DFT results

Formula & Space group & Case & experiment & Method & Remark & Result \\
\hline
Zn₅CdS₅Se & P3m1, #156 & - & - & PBEsol & doubtful & ⟨ε∞⟩ 6.370; mean κ_lat (T = 300 K) 10.33 W/(m K); lattice thermal conductivity κ⊥ (normal to c) at 300 K 11.78 W/(m K); κL along the c axis at 300 K 7.443 W/(m K); isotropic average of the lattice thermal conductivity tensor at 300 K in the absence of isotopic disorder 10.83 W/(m K); isotropically averaged refractive index n(λ → ∞) 2.524 \\
TaSn₂Se₄Te₂ & C2/m, #12 & - & - & optB86b-vdW & - & electronic DOS in a window of about ±0.2 eV centered on the Fermi energy 0.505 states/eV per atom \\
RbLiMgS2 & I-4m2 & - & - & PBEsol & without LO-TO splitting & maximum zone-center phonon frequency (no LO-TO splitting) 408 cm^-1 \\
Al₄Ga₃P₆As & R3m, #160 & - & - & HSE06 & - & theoretical direct gap Eg,dir 2.356 eV; orientationally averaged effective hole mass (harmonic average) 0.294 m0 \\
Al₂Ga₂AsSb₃ & P3m1, #156 & (11-20) in-plane biaxial strain of -1% & - & r²SCAN & - & electronic DOS in a window of about ±0.2 eV centered on the Fermi energy 0.024 states/eV per atom; elastic strain energy 2.141 meV/atom; half-trace of the in-plane stress tensor (compression negative) -1.250 GPa \\
Pt₈B₃C & P4/mmm, #123 & - & - & LDA & doubtful: it includes the strain energy of another functional's geometry & formation enthalpy 0.2 eV atom⁻¹ \\
YHfRuAg & P4mm & - & - & r²SCAN+SOC & - & formation enthalpy -0.4 eV atom⁻¹ \\
Sc3Se2S2 & C2/m & +3% biaxial strain in the (001) plane & - & AM05 & - & electronic DOS in a window of about ±0.2 eV centered on the Fermi energy 0.330 states/eV per atom \\
GaAlSc₆Si₄ & C2/m, #12 & (001) in-plane biaxial strain of -1.6% & - & PBEsol & - & electronic DOS in a window of about ±0.4 eV centered on the Fermi energy 0.540 states/eV per atom; elastic strain energy 7.846 meV/atom; half-trace of the in-plane stress tensor (compression negative) -4.488 GPa \\
NiNO₂F₆ & Cmmm, #65 & at 1.5 GPa & - & r²SCAN+D3(BJ) & - & b-axis length 6.552 Å; cell length c 5.385 Å; calculated density 3.318 g/cm3; mean nearest-neighbour distance 1.559 Å; mean distance d_avg of the 6 nearest atoms from the Ni site 1.751 Å \\
RuO₄ & I-42m, #121 & at 6 GPa & - & rVV10 & - & volume per atom 12 Å³ per atom \\
ScMgNO & Pmma, #51 & - & - & PBEsol & - & volume per atom 12 Å³ per atom \\
Ga₄LaSr & I-4m2, #119 & - & - & PET-MAD-S 1.6 (machine-learned potential) & - & shear modulus (VRH average) 32.74 GPa; modulus of elasticity (Hill average) 81.39 GPa; C11 85.16 GPa; C12 42.23 GPa; C13 25.88 GPa; C33 117.5 GPa \\
CdZnAs₂O₇ & Cc, #9 & - & - & MACE-MPA-0 (machine-learned potential) & - & maximum zone-centre phonon frequency ω_max of the modelled cell 878.7 cm^-1 \\
WCl6 & R-3 & at 8 GPa & WCl6 (R-3) at ambient pressure: volume = 25.50 Å³/atom (diffraction) & HSE06+D3 & - & volume per atom 20 Å³ per atom \\
CoFeMn₂Y₂Ge₄ & C222, #21 & - & - & PET-OMat-S (machine-learned potential) & - & shear modulus (VRH average) 52.35 GPa; modulus of elasticity (Hill average) 134.9 GPa; maximum zone-centre phonon frequency ω_max of the modelled cell 287.6 cm^-1; mixing energy relative to YMnFeGe₂ and YMnCoGe₂ in the I-4m2 structure 0.038 meV/atom; isotropic Poisson ratio (VRH) 0.289; longitudinal wave speed cL in a polycrystal 5.041 km s⁻¹ \\
Al₃GaSc₃Ge₂ & P-62m, #189 & - & - & PET-OMAD-S (machine-learned potential) & - & softest optical mode frequency at q = 0 (negative if unstable) 76.49 cm^-1 \\
Al₂Ga₂InAs₅ & R3m, #160 & - & - & PBE0 & - & theoretical direct gap Eg,dir 1.856 eV \\
Nb₂CN & Imm2, #44 & - & - & PBEsol & - & volume per atom 11 Å³ per atom \\
Al₂GaNAs₂ & Cm, #8 & - & - & BEEF-vdW & - & electronic DOS in a window of about ±0.4 eV centered on the Fermi energy 0.098 states/eV per atom \\
K₂HOCl & P2₁/m, #11 & - & - & r²SCAN & - & softest optical mode frequency at q = 0 (negative if unstable) 56.90 cm^-1; ⟨ε∞⟩ 2.276; isotropically averaged refractive index n(λ → ∞) 1.509 \\
FeV₂NbTi₂ & C2/m, #12 & - & - & MS1 & - & volume per atom 15 Å³ per atom \\
SnMg₂GeSe₆ & R3, #146 & - & - & PBEsol & - & softest optical mode frequency at q = 0 (negative if unstable) 63.76 cm^-1 \\
Sr2PdAl & R3m & - & - & PBEsol & - & ΘD (elastic) 134.9 K \\